DFT results

VSnS₄ (space group P2/m, monoclinic) was studied in HSEsol (remark: not the ground state), where its magnetic moment per atom equals 0.00 μB per atom.
Within PBEsol, Fe₄PtPdNi₂ (space group Pmm2, orthorhombic) (-1.5% (100) biaxial strain) is found to have a magnetic moment per atom of 1.61 μB per atom.
FePtNi₂ (space group Pmma, orthorhombic) (+2.4% strain along [100], no Poisson relaxation) was studied in PBEsol, where its magnetic moment per atom equals 1.18 μB per atom.
VSbO2F2 (space group C2/c) was studied in r2SCAN, where its magnetic moment per atom equals 0.00 μB per atom.
Within PBE, Sr₃FeSn₂Sb (space group Cmce, orthorhombic) is found to have a magnetic moment per atom of 0.00 μB per atom.
PtV₂O₆ (space group Cmmm, orthorhombic) was studied in r2SCAN, where its magnetic moment per atom equals 0.00 μB per atom.
Within PBE, L12 MnPt₃ (spins antiparallel between neighbouring (110) planes) is found to have a magnetic moment per atom of 0.00 μB per atom. Experimentally, MnPt3 (Pm-3m) has a saturation moment per atom of 1.01 μB.
CoRh (space group C2/m, monoclinic) was studied in LDA, where its magnetic moment per atom equals 0.88 μB per atom.
La₂CrAlO₆ (space group R-3, rhombohedral) was studied in PBE, where its magnetic moment per atom equals 0.30 μB per atom.
Ag2Co3F8 (space group R-3m) was studied in PBEsol, where its magnetic moment per atom equals 0.69 μB per atom.
A 2D form of Mn₂FeO₆ was studied in PBEsol (remark: not the ground state), where its magnetic moment per atom equals 0.89 μB per atom.
Within PBE+D2, Li₂Fe₃TeO₈ (space group P6₃mc, hexagonal) is found to have a magnetic moment per atom of 0.98 μB per atom.
Pb2HfRuO6 (space group Fm-3m) (+0.75% uniaxial strain along [110]) was studied in PBEsol, where its magnetic moment per atom equals 0.20 μB per atom.
Co₂CuAl₂ (space group R-3m, rhombohedral) (-3.6% (0001) biaxial strain) was studied in PBEsol, where its magnetic moment per atom equals 0.38 μB per atom.
LiMn₃Co₂O₈ (space group Cm, monoclinic) was studied in r2SCAN, where its magnetic moment per atom equals 0.71 μB per atom.
Sr₂Fe₂OS₂F₂ (space group I4/mmm, tetragonal) (-1% uniaxial deformation along [100]) was studied in revTPSS, where its magnetic moment per atom equals 0.88 μB per atom.
zinc-blende nickel monoxide (space group F-43m, cubic) was studied in PBE, where its magnetic moment per atom equals 0.91 μB per atom.
Within PBEsol, CoZnCr4O8 (space group F-43m) is found to have a magnetic moment per atom of 1.07 μB per atom.
FeTaS₄ (space group Cmmm, orthorhombic) (+0.5% (001) biaxial strain) was studied in PBE, where its magnetic moment per atom equals 0.00 μB per atom.
cubic BaFeO3 (space group Pm-3m) (spins ferromagnetic) was studied in r2SCAN, where its magnetic moment per atom equals 0.80 μB per atom. Experiment gives BaFeO3 (cubic perovskite, Pm-3m) a saturation moment per atom of 0.7 μB (powder, in a saturating field, magnetisation).
Within LAK, calcite-type ferrous carbonate (+1.6% (0001) biaxial strain) is found to have a magnetic moment per atom of 0.80 μB per atom.
Gd2In (space group P63/mmc) was studied in PBEsol, where its magnetic moment per atom equals 5.00 μB per atom.
Within r2SCAN, Cu₂CoSnS₄ (CCoTS) (space group Fmm2, orthorhombic) (+3% uniaxial deformation along [010]) is found to have a magnetic moment per atom of 0.00 μB per atom.
manganese aluminum boride MAB phase (-2.4% uniaxial deformation along [100]) was studied in PBE, where its magnetic moment per atom equals 0.18 μB per atom.